Na2Ga2OSe3 (No. 5), under uniaxial strain of -0.5% in the [010] direction; r2SCAN; static relative permittivity 9.8
2H-silver aluminum oxide, +1.5% isotropic strain within the (11-20) plane; GAM; static relative permittivity 11.5
magnesium cyanamide (No. 122); r2SCAN; static relative permittivity 5.6
KInC2O6 (R-3), +1.6% biaxial strain in the (0001) plane; r2SCAN; static relative permittivity 7.0
MgCdZn2S4 (No. 8), +2.4% biaxial strain parallel to (001), zero out-of-plane strain; PBEsol; static relative permittivity 9.2
BeZn3Te4 (No. 215), +1.5% biaxial strain parallel to (111), zero out-of-plane strain; PBEsol; static relative permittivity 11.1
hafnium diselenide (No. 14); r2SCAN (remark: doubtful); static relative permittivity 22.1 [expt.: HfSe2 (CdI2 type, P-3m1): static permittivity 38.2 (in the basal plane, 298 K, from oscillator fit to reflectance, infrared reflectance)]
Rb4HFBr2 (No. 10); r2SCAN; static relative permittivity 6.4
Cs2Na2OIBr (No. 107); PBEsol; static relative permittivity 8.2
CsAlTe2 (C2/c); r2SCAN+D3(BJ); static relative permittivity 7.6
geikielite (MgTiO3) (R-3), -3.6% uniaxial strain along [1-100], other dimensions held; r2SCAN; static relative permittivity 16.5 [expt.: unstrained MgTiO3 (R-3): static permittivity 18.2 (microwave dielectric measurement)]
cadmium cyanamide (No. 119); r2SCAN; static relative permittivity 7.3